Simulation summary

Cd1 Mg1 S1 Se1 (P3m1, trigonal), (11-20) slab, 10.4 Å thick layer by PBE0@PBE -> calculated minimum direct band gap 3.543 eV
Cd1 Mg1 S1 Te1 (P3m1, trigonal) by DFT (LDA) -> mean atomic volume 27.9 Å3/atom
Mg2 S1 Se1 (P3m1, trigonal), (11-20) slab, 8.3 Å thick layer by DFT-HSE06 -> calculated minimum direct band gap 3.965 eV
Al1 B1 N2 (P3m1, trigonal), Si_Al, 1 in every 9 substituted by DFT-PBE (remark: doubtful: it includes the strain energy of another functional's geometry) -> substitutional energy 2.60 eV
HfZrTi2O8 (P2), Nb substituting for Ti (site 2 of 2), 1 in 4 by DFT-PBEsol -> calculated largest Eg near the Fermi energy 2.948 eV, calculated occupied-unoccupied gap 0.000 eV
m-hafnium dioxide, (001) slab, 10.6 Å thick layer by DFT-PBEsol -> electron affinity (EA) 3.01 eV [expt.: HfO2 (phase not stated): electron affinity 2.7 eV]
HfZrSe2Te2 (P2/m) by PBE+D3(BJ) -> DOS near EF (about ±0.2 eV) 0.211 states/eV per atom
thortveitite-type scandium disilicate, (110) slab, 5.0 Å thick layer by DFT (LDA) -> mean NN distance 1.697 Å, film thickness measured between the outermost atomic centers 4.008 Å, shortest interatomic distance 1.622 Å
Bi1 Sb5 Se3 Te6 (Cm, monoclinic), atomically thin sheet, 1 ML by PBE+D3(BJ) -> heat of formation -0.13 eV per atom
rutile rhodium dioxide, (100) slab, 8.9 Å thick layer by SevenNet-l3i5 (machine-learned potential) -> surface energy σ 1.47 J m⁻²
B6 Fe3 Ni20 (Fm-3m, cubic), Pt_Ni (3-fold site), 1 in every 20 substituted by DFT-PBEsol -> total magnetization of the cell 13 Bohr magnetons, maximum spin magnetic moment on a single atom 3.229 Bohr magnetons
MgCu4Sn (F-43m), Zn substituting for Cu, 1 in 16 by DFT-PBE -> DOS near EF (about ±0.4 eV) 0.124 states/eV per atom
orthorhombic tantalum(V) nitride, (001) slab, 20.7 Å thick layer by PW91 (remark: doubtful: it includes the strain energy of another functional's geometry) -> surface energy σ 1.69 J m⁻²
Ge1 Si7 (R3, rhombohedral) by DFT-r2SCAN -> DOS near EF (about ±0.4 eV) 0.080 states/eV per atom, ΔH_mix from the Ia-3 end members Si and Ge 6.155 meV atom⁻¹
Bi1 Li2 Nb1 O6 (R-3, rhombohedral), (11-20) slab, 7.9 Å thick layer by DFT (LDA) -> electron affinity (EA) 6.46 eV
rutile vanadium dioxide, (100) slab, 6.9 Å thick layer by SevenNet-l3i5 (machine-learned potential) -> surface energy σ 0.93 J m⁻²
GaNO4 (I-4), (100) surface, 6.8 Å film by DFT-PBE -> electron affinity (EA) 4.30 eV
CrTaO₄ (chromium tantalate) (Cmmm, orthorhombic) by PET-OMat-S (machine-learned potential) -> K0 204 GPa [expt.: CrTaO4 (alloy, P42/mnm): bulk modulus 181 GPa]
Rb4PtPdC4 (P-3m1), (11-20) surface, 8.0 Å film by PBE0@PBE -> calculated minimum direct band gap 2.363 eV
Hf1 S2 Te1 (P2₁/m, monoclinic), V_Te×, 32-atom host supercell, chemical potentials taken from the elemental phases by PBE+D3(BJ) -> formation energy E_f 0.06 eV
Cd1 S3 Te2 Zn4 (R3m, rhombohedral), (11-20) slab, 8.3 Å thick layer by DFT (LDA) -> electron affinity (EA) 4.23 eV
Pb4TeSSe2 (P4mm), (110) surface, 6.1 Å film by DFT-r2SCAN (remark: doubtful: it includes the strain energy of another functional's geometry) -> surface energy σ 0.13 J m⁻²
InGa4Sb5 (R3m), (11-20) surface, 4.4 Å film by RPBE -> calculated bandgap 1.15 eV
Hf2TiSnO8 (Cm) by DFT-PBEsol -> mean atomic volume 13.2 Å3/atom